* CaMg9Si10As20 (P21): r2SCAN modulus of rigidity 29 GPa, tensile modulus 75 GPa
* Re2BC (P-6m2, no. 187): r2SCAN modulus of rigidity 273 GPa, tensile modulus 669 GPa
* Cu5O6 (C2/m, no. 12): r2SCAN+U+rVV10 modulus of rigidity 27 GPa, tensile modulus 75 GPa
* Y5CdSi6Te18 (P321, no. 150): r2SCAN+rVV10 modulus of rigidity 12 GPa, tensile modulus 30 GPa
* base-centered orthorhombic (BCO) TiNi: r2SCAN modulus of rigidity 45 GPa, tensile modulus 124 GPa; vs measured: TiNi (phase not stated): shear modulus = 27 GPa (parent (austenite) phase); TiNi (phase not stated): Young's modulus = 82 GPa
* Rh6ZnAl5 (Immm): r2SCAN modulus of rigidity 119 GPa, tensile modulus 300 GPa
* Ba3Zr2S7 (C2/m, no. 12): r2SCAN+rVV10 modulus of rigidity 24 GPa, tensile modulus 62 GPa; vs measured: Ba3Zr2S7 (P42/mnm): Young's modulus = 69 GPa (nanoindentation of a single crystal)
* SrAg4PdAl4Si4O18 (I41/amd): r2SCAN modulus of rigidity 10 GPa, tensile modulus 29 GPa
* NiAu7In (P312, no. 149): r2SCAN modulus of rigidity 22 GPa, tensile modulus 63 GPa
* KCuRh2Se4 (R3m): r2SCAN+rVV10 modulus of rigidity 27 GPa, tensile modulus 73 GPa
* MgIr2Al (Fm-3m, no. 225): r2SCAN modulus of rigidity 121 GPa, tensile modulus 304 GPa
* TlNi2GeO3(AsO4) (R-3, no. 148): r2SCAN+U+rVV10 modulus of rigidity 23 GPa, tensile modulus 62 GPa
* Ta3FeCo8 (C2/m, no. 12): r2SCAN modulus of rigidity 87 GPa, tensile modulus 234 GPa
* CsGa(SeO4)2 (C2/m): r2SCAN+rVV10 modulus of rigidity 25 GPa, tensile modulus 62 GPa
* Sr2AuO3 (C2/m): r2SCAN+rVV10 modulus of rigidity 40 GPa, tensile modulus 106 GPa
* TaMoC2 (P63/mmc): r2SCAN modulus of rigidity 209 GPa, tensile modulus 518 GPa
* CsAc3Sb2Te2 (R-3m): r2SCAN+rVV10 modulus of rigidity 21 GPa, tensile modulus 53 GPa
* NaTl23Cu7MoBr48 (P-1): r2SCAN+U+rVV10 modulus of rigidity 7 GPa, tensile modulus 20 GPa
* YScCu2 (Fm-3m, no. 225): r2SCAN modulus of rigidity 33 GPa, tensile modulus 88 GPa
* BaZr6Nb2Sb4S24 (P-31m): r2SCAN modulus of rigidity 13 GPa, tensile modulus 32 GPa
* MgHg2S3 (Imm2, no. 44): r2SCAN+rVV10 modulus of rigidity 15 GPa, tensile modulus 42 GPa
* CuAl3O6 (Pna2_1, no. 33): r2SCAN modulus of rigidity 104 GPa, tensile modulus 268 GPa
* MgCdGe2AsP3 (P1): r2SCAN+rVV10 modulus of rigidity 35 GPa, tensile modulus 90 GPa
* K2Au3Te3 (Fdd2, no. 43): r2SCAN modulus of rigidity 10 GPa, tensile modulus 29 GPa
* KB4CN3 (P-6m2, no. 187): r2SCAN modulus of rigidity 57 GPa, tensile modulus 141 GPa
* MoSiO5 (P4/n, no. 85): r2SCAN+U+rVV10 modulus of rigidity 59 GPa, tensile modulus 131 GPa
* Ni5Ga2SiB2 (P4/mbm, no. 127): r2SCAN modulus of rigidity 45.6 GPa, tensile modulus 127 GPa
* Th3As4 (I-43d, no. 220): r2SCAN+rVV10 modulus of rigidity 58 GPa, tensile modulus 146 GPa
* SrNb2Se4 (P212121): r2SCAN+rVV10 modulus of rigidity 36 GPa, tensile modulus 91 GPa
* TiFeCo2 (P4/mmm, no. 123): r2SCAN modulus of rigidity 107 GPa, tensile modulus 267 GPa
* CsAlO2 (Fd-3m, no. 227): r2SCAN+rVV10 modulus of rigidity 53 GPa, tensile modulus 137 GPa
* NiCr2O7 (P2_1, no. 4): r2SCAN+U modulus of rigidity 22 GPa, tensile modulus 55 GPa